- monoclinic LaTaO4 [P2/c, no. 13]: M11 computed band gap 11.15 eV
- monoclinic Sc4Mn2Fe2Si3Ge [Pm, no. 6], superlattice with 2/2 periodicity: HSEsol computed band gap 0.00 eV
- wurtzite HgTe: HSE12 computed band gap 0.26 eV; vs measured: HgTe (F-43m): band gap = 0 eV (a semimetal, at an unstated temperature)
- tetragonal Ba4CuAuAs2 [P4/nmm, no. 129], superlattice with 2/2 periodicity: AM05 computed band gap 0.36 eV
- monoclinic HgCu2SbSe2S2 [Cm, no. 8], superlattice with 2/2 periodicity: r2SCAN meta-GGA computed band gap 0.00 eV
- tetragonal CoCu3 [I4/mmm, no. 139]: HSE06 hybrid DFT computed band gap 0.00 eV
- Mg5Cd5Y2 [Pmma], 2 + 2 superlattice: vdW-DF-cx computed band gap 0.00 eV
- LaAu4In [F-43m]: WC computed band gap 0.00 eV
- tetragonal Ta2Si [I4/mcm, no. 140]: HSE06 hybrid DFT computed band gap 0.00 eV; vs measured: band gap = 0 eV (metallic, no gap)
- trigonal Ca2MgBeSb2H2 [P3m1, no. 156], superlattice with 2/2 periodicity: HSE06 hybrid DFT computed band gap 1.29 eV
- monoclinic Ge4SeSTe2 [Pm, no. 6], superlattice with 1/1 periodicity: HSE06 hybrid DFT (remark: doubtful: the cells may differ in a second way, such as a distortion that only some of them made, so their differences needn't come from the stated change) computed band gap 0.36 eV
- Mo3Mg [Pm-3n]: r2SCAN+D3(BJ)-ATM+SOC computed band gap 0.00 eV
- Ta2CSeTe, 2D sheet, bilayer, parallel stacking, Te over C: rev-vdW-DF2 computed band gap 0.00 eV
- rhombohedral BiInP2 [R3m, no. 160]: mTASK computed band gap 0.00 eV
- tetragonal Zr8NiPtAlGa [P422, no. 89], superlattice with 1/1 periodicity: HSE06 hybrid DFT computed band gap 0.00 eV
- orthorhombic Ba4Sr6PdPt [Pmmm, no. 47], superlattice with 1/1 periodicity: MS-PBEl computed band gap 0.00 eV
- cubic BAs [F-43m]: DD-PBE0 computed band gap 1.70 eV; vs measured: band gap = 1.82 eV (zincblende)
- tetragonal Ga4P2AsSb [I-4, no. 82]: DFT-LDA computed band gap 0.66 eV
- orthorhombic SrAuPb2 [Cmcm, no. 63]: WC computed band gap 0.00 eV
- cubic SrF2: LDA (VWN) computed band gap 6.53 eV
- orthorhombic Pd2AlSn [Pmc21, no. 26], superlattice with 1/1 periodicity: HSE06 hybrid DFT computed band gap 0.00 eV
- HfTiV4Mo2N4 [Pmm2], 1 + 1 superlattice: r2SCAN meta-GGA computed band gap 0.00 eV
- rhombohedral Mg2ZrTiO6 [R3, no. 146], superlattice with 2/2 periodicity: HSE06 hybrid DFT computed band gap 5.24 eV
- tetragonal Pt2Co [I4/mmm, no. 139]: TASK computed band gap 0.00 eV
- tetragonal TiO2 [I41/amd, no. 141]: DD-r2SCANH computed band gap 6.58 eV; vs measured: TiO2 (phase not stated): band gap = 3.2 eV (pure)
- orthorhombic Hf2Ti2In2AlGa [Pmm2, no. 25], superlattice with 1/1 periodicity: HSE12s+SOC computed band gap 0.00 eV
- delafossite AgAlO2 [R-3m]: mBJ computed band gap 2.28 eV; vs measured: band gap = 3.2 eV (3-layer polytype, powder, diffuse reflectance)
- hexagonal HfZrCSe [P-6m2, no. 187]: WC computed band gap 0.00 eV
- hexagonal close-packed Ru: r2SCAN meta-GGA computed band gap 0.00 eV; vs measured: band gap = 0 eV (a metal, no gap)
- AlGaN2 [R3m], 1 + 1 superlattice: HSE06 hybrid DFT computed band gap 4.08 eV
- monoclinic MoCoNi3 [Cm, no. 8]: PBEsol+DMFT computed band gap 0.00 eV
- Hf2GaC [R-3m]: HSE06 hybrid DFT computed band gap 0.00 eV